Simulation summary

Within DFT-PBE, tetragonal NbRu2 (#139) (on the lattice of MoRu2) is found to have a density of states within about 0.2 eV of the Fermi energy of 0.939 states/eV per atom and an average Fermi velocity of 3.968 10⁵ m/s.

Within DFT-PBEsol, cubic elemental rubidium (Rb) (#229) (+0.8% biaxial strain in the (111) plane) is found to have a density of states within about 0.2 eV of the Fermi energy of 0.891 states/eV per atom, an average Fermi velocity of 7.329 10⁵ m/s, an isotropically averaged Drude plasma energy of 3.787 eV, an intraband plasma frequency ωp (E ∥ ab) of 3.790 eV, a c-axis Drude plasma frequency of 3.781 eV and a ρ × λ (directional average) of 25.06 10⁻¹⁶ Ω m². As measured, unstrained Rb (Im-3m) has a plasma energy of 3.65 eV (from optical plasma edge, core polarisation neglected).

Within DFT-PBEsol, VB (Cmcm) (on the lattice of NiB) is found to have a density of states within about 0.2 eV of the Fermi energy of 0.245 states/eV per atom, an average Fermi velocity of 3.929 10⁵ m/s, an isotropically averaged Drude plasma energy of 4.049 eV and a ρ × λ (directional average) of 14.16 10⁻¹⁶ Ω m².

Within revPBE, rhombohedral calcium subnitride (Ca2N) (#166) (+1.5% biaxial strain in the (0001) plane, other dimensions held) is found to have a density of states within about 0.2 eV of the Fermi energy of 0.292 states/eV per atom, an average Fermi velocity of 4.838 10⁵ m/s, an isotropically averaged Drude plasma energy of 2.714 eV, an intraband plasma frequency ωp (E ∥ ab) of 3.267 eV, a c-axis Drude plasma frequency of 0.859 eV and a ρ × λ (directional average) of 32.87 10⁻¹⁶ Ω m². As measured, unstrained Ca2N (R-3m) has a plasma energy of 2.78 eV (Drude-Lorentz fit to reflectivity).